DFT results

MgSnO₂ [P4/mmm], with the lattice vectors of MgCoO₂ by DFT (PBEsol) → DOS near EF (about ±0.2 eV) 0.066 states/eV per atom
V₂GaN MAX phase, [0001] axis strained by +2%, remaining dimensions unchanged by DFT (PBE) → DOS near EF (about ±0.2 eV) 0.809 states/eV per atom, strain energy per atom 4.209 meV per atom, longitudinal stress in uniaxial tension (+) or compression (−) 5.623 GPa
HfTaC₂ [P4/mmm] by rev-vdW-DF2 → DOS near EF (about ±0.2 eV) 0.263 states/eV per atom, mean carrier speed at the Fermi energy 8.188 10⁵ m/s, polycrystalline shear modulus in the Voigt-Reuss-Hill approximation 220.4 GPa, isotropic Young's modulus in the Voigt–Reuss–Hill (VRH) scheme 529.5 GPa, second-order elastic constant C11 574.3 GPa, second-order elastic constant C12 189.0 GPa; vs measured: HfTaC2 (alloy, Fm-3m): Young's modulus 559.3 GPa
WTiS₃Se [P3m1], at a pressure of 3 GPa by r2SCAN+rVV10 → DOS near EF (about ±0.2 eV) 0.258 states/eV per atom
Fe3Co2Pt [P-3m1], on the lattice of Fe3Co2Ni by vdW-DF2 → DOS near EF (about ±0.2 eV) 1.036 states/eV per atom, degree of spin polarisation around EF -75.54 %, largest single-site spin moment (m_max) 2.748 μB
HfZr₂Ti₂N₅ [R-3m] by DFT (PBE) → DOS near EF (about ±0.2 eV) 0.356 states/eV per atom
CrNbS4 [P-6m2], at 2 GPa by rVV10 (remark: doubtful) → DOS near EF (about ±0.2 eV) 0.494 states/eV per atom
AlNbRu₆ [P4/mmm], (001)-plane biaxial strain: +2.4% by DFT (r2SCAN) → DOS near EF (about ±0.2 eV) 1.319 states/eV per atom, strain energy per atom 12.12 meV per atom, average of the two in-plane principal stresses (tension taken as positive) 5.115 GPa
MnFeNi6 [P4/mmm], -3% biaxial strain in the (001) plane, other dimensions held by DFT (PBEsol) → DOS near EF (about ±0.2 eV) 0.791 states/eV per atom, degree of spin polarisation around EF -23.43 %, largest single-site spin moment (m_max) 3.058 μB, strain energy per atom 31.08 meV per atom, average of the two in-plane principal stresses (tension taken as positive) -16.71 GPa
mercuric telluride [P6₃/mmc] by PBE+D3 → DOS near EF (about ±0.2 eV) 0.480 states/eV per atom, mean carrier speed at the Fermi energy 6.858 10⁵ m/s, ΔE relative to the WZ phase 107.5 meV per atom
SnSi3C2Ge2 [Pmm2], +1.6% biaxial strain in the (001) plane by DFT (PBEsol) → DOS near EF (about ±0.2 eV) 0.279 states/eV per atom, average of the two in-plane principal stresses (tension taken as positive) 1.983 GPa
KFe2As2 [I4/mmm] by DFT (PBE) → DOS near EF (about ±0.2 eV) 0.813 states/eV per atom, degree of spin polarisation around EF -64.99 %, largest single-site spin moment (m_max) 0.866 μB
CdGePBi [R3m] by rev-vdW-DF2 (remark: doubtful) → DOS near EF (about ±0.2 eV) 0.290 states/eV per atom
HfRuMoN3 [I4mm] by r2SCAN+rVV10 → DOS near EF (about ±0.2 eV) 0.694 states/eV per atom
CaIn₂Si₂ [P4mm], +3% (001) biaxial strain, out-of-plane dimension fixed by revTPSS (remark: doubtful) → DOS near EF (about ±0.2 eV) 0.190 states/eV per atom
CoPd₃AgCd₃ [P4mm] by DFT (PBE) → DOS near EF (about ±0.2 eV) 0.667 states/eV per atom, degree of spin polarisation around EF -53.80 %, largest single-site spin moment (m_max) 1.718 μB
L10 NiPd, +1.2% shear, axes [100] and [001] by DFT (PBEsol) → DOS near EF (about ±0.2 eV) 1.698 states/eV per atom, mean carrier speed at the Fermi energy 2.721 10⁵ m/s, degree of spin polarisation around EF -76.55 %, largest single-site spin moment (m_max) 0.804 μB
TaVC [P3m1] by vdW-DF-C09 → DOS near EF (about ±0.2 eV) 0.375 states/eV per atom, mean carrier speed at the Fermi energy 2.686 10⁵ m/s
Heusler MnCo₂Si [Fm-3m] by DFT (r2SCAN) → DOS near EF (about ±0.2 eV) 0.282 states/eV per atom, mean carrier speed at the Fermi energy 5.630 10⁵ m/s, degree of spin polarisation around EF 99.27 %, polycrystalline shear modulus in the Voigt-Reuss-Hill approximation 128.0 GPa, isotropic Young's modulus in the Voigt–Reuss–Hill (VRH) scheme 325.7 GPa, second-order elastic constant C11 352.6 GPa
NbVN₂ [P3m1] by DFT (LDA) → DOS near EF (about ±0.2 eV) 0.567 states/eV per atom, mean carrier speed at the Fermi energy 2.640 10⁵ m/s
In2GaAs2P5 [R3m] by DFT (r2SCAN) → DOS near EF (about ±0.2 eV) 0.096 states/eV per atom
D023 HfAl3 [I4/mmm], +2.25% biaxial strain in the (100) plane, other dimensions held by DFT (r2SCAN) → DOS near EF (about ±0.2 eV) 0.273 states/eV per atom, strain energy per atom 14.18 meV per atom, average of the two in-plane principal stresses (tension taken as positive) 5.724 GPa
AuGaTe₂ [P3m1], +2% (0001) biaxial strain, out-of-plane dimension fixed by optB88-vdW → DOS near EF (about ±0.2 eV) 0.327 states/eV per atom, strain energy per atom 8.500 meV per atom, average of the two in-plane principal stresses (tension taken as positive) 1.938 GPa
TaNbAl6 [P4/mmm] by DFT (PBEsol) → DOS near EF (about ±0.2 eV) 0.133 states/eV per atom
HgS [Cmcm] by DFT (LDA) → DOS near EF (about ±0.2 eV) 0.364 states/eV per atom, mean carrier speed at the Fermi energy 6.813 10⁵ m/s
Ni₂Cu₃Al₅ [P4/mmm], +1.5% shear, axes [001] and [100] by DFT (PBE) → DOS near EF (about ±0.2 eV) 0.225 states/eV per atom, strain energy per atom 0.850 meV per atom, shear stress σs 1.493 GPa
SrAl2Si2 [P-3m1], at 2 GPa by DFT (PBEsol) → DOS near EF (about ±0.2 eV) 0.153 states/eV per atom
CaSrAl7Ge [P4mm], on the lattice of BaSrAl7Ge by DFT (PBE) (remark: doubtful) → DOS near EF (about ±0.2 eV) 0.321 states/eV per atom
fcc elemental silver, at a pressure of 3 GPa by DFT (LDA) → DOS near EF (about ±0.2 eV) 0.253 states/eV per atom, mean carrier speed at the Fermi energy 14.48 10⁵ m/s
Cs₂AuInBr₆ [Fm-3m], at a pressure of 1.5 GPa by DFT (PBEsol) → DOS near EF (about ±0.2 eV) 0.155 states/eV per atom
manganese arsenide [Pnma], (001)-plane biaxial strain: -1% by DFT (LDA) → DOS near EF (about ±0.2 eV) 0.556 states/eV per atom, degree of spin polarisation around EF -24.53 %, largest single-site spin moment (m_max) 1.873 μB; vs measured: unstrained MnAs (P63/mmc): ordered moment 2.7 μB (powder, for Mn, 293 K, form factor extrapolated to H = 0, neutron diffraction)
Co₄C₂AsCl [P-6m2] by DFT (LDA) → DOS near EF (about ±0.2 eV) 0.449 states/eV per atom